| crystal | symmetry | case | functional | calculated band gap [eV] | measured |
|---|---|---|---|---|---|
| rhombohedral PtCo₃SiS₂ | No. 166 | at 20 GPa | PBEsol | 0.00 | - |
| trigonal Ga₂TeSe | No. 164 | -1.2% uniaxial strain along [0001] | HSE06 | 1.03 | GaTe0.5Se0.5 (alloy, monoclinic, C2/m): band gap 1.8 eV (nanostructure, photoluminescence) |
| tetragonal TaPtGe | No. 129 | at 4 GPa | PBE | 0.00 | - |
| Bi3AlO6 | Imm2 | - | PBE | 1.24 | - |
| Ca2ZrSnO6 | Amm2 | - | LAK | 3.45 | - |
| orthorhombic ScBa₂Ni₃O₇ | No. 47 | at 8 GPa | HSEsol | 0.00 | - |
| CsCl-type CsI | Pm-3m | -2.4% biaxial strain in the (110) plane | HSE06@PBE | 4.59 | CsI (B2 (CsCl type), Pm-3m): band gap 6.4 eV (at zero pressure) |
| Mo2SSe3 | P3m1 | - | PBE+D3(BJ) | 0.67 | - |
| monoclinic BiSbSeTe₂ | No. 10 | - | LDA | 0.00 | - |
| monoclinic HfSnS₂Se₂ | No. 10 | +3% biaxial strain in the (100) plane | LDA | 0.00 | - |
| monoclinic TaWMo₆ | No. 6 | - | PBE | 0.00 | - |
| corundum-type V2O3 | R-3c | -2% uniaxial strain along [1-100] | PBE | 0.00 | unstrained V2O3 (phase not stated): band gap 0.66 eV (70 K) |
| monoclinic Al₂PAs | No. 8 | +0.5% uniaxial strain along [100] | rev-vdW-DF2 | 1.41 | - |
| monoclinic Mo₄S₃Se₃Te₂ | No. 6 | - | HSE06@PBE | 0.95 | - |
| trigonal Sn₄S₅Se₃ | No. 156 | +3% biaxial strain in the (0001) plane, other dimensions held | HSE03 | 0.97 | unstrained SnS1.25Se0.75 (alloy, P-3m1): optical gap 1.71 eV (300 K, piezoreflectance) |
| cubic MgZn₃S₄ | No. 221 | at 2.5 GPa | PBEsol | 0.00 | Zn0.75Mg0.25S (alloy, P63mc): band gap 3.95 eV (film, 300 K, optical transmission) |